{"compound": "MgTaAu2", "space_group": "P4/mmm", "method": "r2SCAN", "ab-plane electron-phonon resistivity at 300 K [uOhm cm]": 13.72, "c-axis electron-phonon resistivity at 300 K [uOhm cm]": 23.42, "electron-phonon coupling parameter": 0.670, "electron mean free path (EMFP) at 300 K [nm]": 6.524}
{"compound": "NaBiHf2O6", "space_group": "Imm2", "method": "r2SCAN", "lattice constant a [angstrom]": 5.768, "cell length b [angstrom]": 7.956, "unit-cell edge length c [angstrom]": 5.748, "crystal density [g/cm3]": 8.624, "mean distance to the closest neighbouring atom [angstrom]": 2.117}
{"compound": "rhombohedral ordered Ga1.5Al0.5NP", "space_group": "R3m", "method": "HSE06", "ΔE_f [eV atom⁻¹]": -0.33}
{"compound": "tetragonal CuPd3", "space_group": "I4/mmm", "method": "HSE06", "electronic DOS in a window of about ±0.2 eV centered on the Fermi energy [states/eV per atom]": 0.729, "Fermi-surface average of v_F [10⁵ m/s]": 4.064}
{"compound": "Sn2TiSe6", "space_group": "C2/m", "method": "PET-OMat-S (machine-learned potential)", "remark": "doubtful: it includes the strain energy of another functional's geometry", "ΔE_f [eV atom⁻¹]": -0.54}
{"compound": "trigonal ordered ZnSe0.125Te0.875", "space_group": "P3m1", "method": "r²SCAN+rVV10", "volume per atom [A^3/atom]": 27.4}
{"compound": "tetragonal BaCaMg", "space_group": "I4mm", "system": "constrained to the BaCaZn lattice", "method": "r2SCAN", "calculated electronic band gap [eV]": 0.00}
{"compound": "Ba3Sr5Sn16", "space_group": "Pm", "method": "HSE03", "volume per atom [A^3/atom]": 34.9}
{"compound": "rhombohedral Be2Zn3SSe4", "space_group": "R3m", "system": "under 6 GPa", "method": "r2SCAN", "lowest optical phonon frequency at Γ (imaginary shown as negative) [cm^-1]": 39.85, "direction-averaged optical dielectric constant": 5.893, "static refractive index n(0) averaged over directions": 2.428, "linear birefringence (e-ray index minus o-ray index)": 0.023}
{"compound": "trigonal Al2B", "space_group": "P-3m1", "method": "PBEsol", "product of resistivity and electron mean free path along the c direction [10⁻¹⁶ Ω m²]": 8.326}
{"compound": "orthorhombic Mg2TeO5", "space_group": "Cmcm", "method": "r2SCAN", "remark": "without LO-TO splitting", "highest-frequency Γ mode without LO–TO splitting [cm^-1]": 851}
{"compound": "trigonal HfWPtS6", "space_group": "P3m1", "method": "r²SCAN+rVV10", "electronic DOS in a window of about ±0.2 eV centered on the Fermi energy [states/eV per atom]": 0.174}
{"compound": "rhombohedral CuNiGe4", "space_group": "R-3m", "method": "HSE06", "ΔE_f [eV atom⁻¹]": 0.03}
{"compound": "monoclinic ScHf2Zr2", "space_group": "C2/m", "method": "rev-vdW-DF2", "electronic DOS in a window of about ±0.4 eV centered on the Fermi energy [states/eV per atom]": 1.416, "excess enthalpy over a mechanical mixture of I4/m ScZr4 and I4/m ScHf4 [meV/atom]": -0.912}
{"compound": "tetragonal Nb2MoZn", "space_group": "P4/mmm", "system": "-2.25% strain along the [110] axis, no transverse cell relaxation", "method": "r2SCAN", "mean distance to the closest neighbouring atom [angstrom]": 2.728, "minimum first-shell distance around Mo [angstrom]": 2.724, "longest Mo bond length in the first coordination shell [angstrom]": 3.245}
{"compound": "tetragonal YRh2NiB", "space_group": "P4/mmm", "method": "HSE06", "remark": "without LO-TO splitting", "highest-frequency Γ mode without LO–TO splitting [cm^-1]": 500}
{"compound": "cubic Ir7In", "space_group": "Fm-3m", "method": "PBEsol", "remark": "doubtful", "electronic DOS in a window of about ±0.2 eV centered on the Fermi energy [states/eV per atom]": 0.770}
{"compound": "hexagonal LuInS2", "space_group": "P63/mmc", "method": "HSE06", "calculated minimum direct band gap [eV]": 2.343, "reciprocal of the direction-averaged inverse hole effective mass [m0]": 0.294}
{"compound": "trigonal NaInSnF6", "space_group": "P312", "method": "r2SCAN", "static dielectric constant": 9.4}
{"compound": "BeAg2SiS4", "space_group": "I-4", "method": "PBEsol", "conduction-band effective mass [m0]": 0.23}
{"compound": "orthorhombic ordered RbTa0.5Nb0.5S3", "space_group": "Imm2", "method": "MACE-MPA-0+D3(BJ) (machine-learned potential)", "remark": "doubtful: it relaxed to a cell whose proportions differ from the given one's by over 8%", "highest Γ-point phonon frequency of the simulation cell [cm^-1]": 467.1, "excess enthalpy over a mechanical mixture of Amm2 RbNbS3 and Amm2 RbTaS3 [meV/atom]": 5.329}
{"compound": "orthorhombic La2Pt2Zn", "space_group": "Immm", "method": "HSE06", "θ_D from the mean sound velocity [K]": 210.3}
{"compound": "cubic aluminum arsenate (AlAsO4)", "space_group": "Fd-3m", "method": "AM05", "reciprocal of the direction-averaged inverse hole effective mass [m0]": 1.541}
{"compound": "hexagonal YZrPt4Al2", "space_group": "P-6m2", "method": "PBEsol", "electronic DOS in a window of about ±0.2 eV centered on the Fermi energy [states/eV per atom]": 0.582, "shear modulus (VRH average) [GPa]": 56.24, "Young's modulus (Voigt–Reuss–Hill average) [GPa]": 151.3, "c11 [GPa]": 247.4, "c12 [GPa]": 150.7, "c13 [GPa]": 109.0}
{"compound": "Cs2SnCl5I", "space_group": "I4mm", "method": "r²SCAN+D3(BJ)", "volume per atom [A^3/atom]": 33.6}
{"compound": "triclinic Ba2LaRuO6", "space_group": "P-1", "system": "-0.5% equibiaxial strain in (100)", "method": "vdW-DF-C09", "remark": "not the ground state", "maximum atom-resolved spin moment [μB]": 1.861, "observed": "unstrained Ba2LaRuO6 (P-1): ordered moment 1.96 μB (powder, for Ru, neutron diffraction)"}
{"compound": "HfSiO4", "space_group": "I41/amd", "method": "PET-OMat-S+D3(BJ) (machine-learned potential)", "volume per atom [A^3/atom]": 10.8, "observed": "volume 10.73 Å³/atom (diffraction)"}
{"compound": "rhombohedral VSiO2", "space_group": "R-3m", "method": "r²SCAN+rVV10", "ΔE_f [eV atom⁻¹]": -1.88}
{"compound": "rhombohedral Sb3AlPAs3", "space_group": "R3m", "method": "r2SCAN", "remark": "doubtful: it relaxed to a cell whose proportions differ from the given one's by over 8%", "conduction-band effective mass [m0]": 0.44}
{"compound": "orthorhombic ordered Hg0.75Mg0.25Se0.25Te0.75", "space_group": "Pmm2", "method": "SOGGA", "lowest optical phonon frequency at Γ (imaginary shown as negative) [cm^-1]": 18.58}
{"compound": "rhombohedral CaMg2P2O8", "space_group": "R-3", "method": "PBEsol", "lowest optical phonon frequency at Γ (imaginary shown as negative) [cm^-1]": -70.41, "direction-averaged optical dielectric constant": 3.018, "static refractive index n(0) averaged over directions": 1.737, "linear birefringence (e-ray index minus o-ray index)": -0.004}
{"compound": "orthorhombic ordered AlP0.6As0.4", "space_group": "Imm2", "system": "under 4 GPa", "method": "PBEsol", "lowest optical phonon frequency at Γ (imaginary shown as negative) [cm^-1]": 74.73, "directionally averaged lattice thermal conductivity κ_L at 300 K [W/mK]": 34.03, "Tr(κ_L)/3 at 300 K with zero isotopic mass variance [W/mK]": 34.03}